{"compound": "YScAl2N4", "space_group": "P2/m", "method": "mBEEF", "volume per atom [Å3/atom]": 10.6}
{"compound": "CrB-type NbB", "space_group": "Cmcm", "system": "(010)-plane biaxial strain: +3%", "method": "OFR2", "volume per atom [Å3/atom]": 11.8, "lab value": "unstrained NbB (Cmcm): volume 11.39 Å³/atom (diffraction)"}
{"compound": "D019 Ni3In", "system": "-2.4% uniaxial strain parallel to [1-100]", "method": "DFT-PBEsol", "volume per atom [Å3/atom]": 12.4}
{"compound": "Ga4BP5", "space_group": "R3m", "method": "r²SCAN+D3(BJ)-ATM", "volume per atom [Å3/atom]": 18.4}
{"compound": "graphitic ZnO", "method": "OFR2", "volume per atom [Å3/atom]": 11.3, "lab value": "ZnO (P63mc): volume 11.90 Å³/atom (293 K, diffraction)"}
{"compound": "Lu5In", "space_group": "P4/mmm", "method": "hybrid DFT (HSE06)", "volume per atom [Å3/atom]": 29.0}
{"compound": "Cd2MgBeS2Se2", "space_group": "Pm", "method": "DFT-PBEsol", "volume per atom [Å3/atom]": 22.8}
{"compound": "Ge2Si", "space_group": "Imm2", "system": "-1.5% uniaxial strain parallel to [001]", "method": "DFT-PBEsol", "volume per atom [Å3/atom]": 21.6}
{"compound": "Ba2RhNbO6", "space_group": "Fm-3m", "method": "AM05", "volume per atom [Å3/atom]": 13.1}
{"compound": "CuAuSn8", "space_group": "C222", "method": "SevenNet-l3i5 (machine-learned potential)", "volume per atom [Å3/atom]": 25.5}
{"compound": "Cu2NiZrO4", "space_group": "P2/m", "method": "DFT (r2SCAN)", "volume per atom [Å3/atom]": 12.3}
{"compound": "Li2TlCl3", "space_group": "Immm", "method": "optB86b-vdW", "volume per atom [Å3/atom]": 22.2}
{"compound": "ZrIrCuZn", "space_group": "I-4m2", "method": "BEEF-vdW", "volume per atom [Å3/atom]": 15.9}
{"compound": "Ta2CrMn", "space_group": "P4/mmm", "method": "hybrid DFT (HSE06)", "volume per atom [Å3/atom]": 14.3}
{"compound": "AsTeF", "space_group": "P63mc", "method": "DFT (r2SCAN)", "volume per atom [Å3/atom]": 22.3}
{"compound": "Rb2AsOF5", "space_group": "I4mm", "system": "(110)-plane biaxial strain: -0.5%", "method": "DFT-PBEsol", "volume per atom [Å3/atom]": 17.5}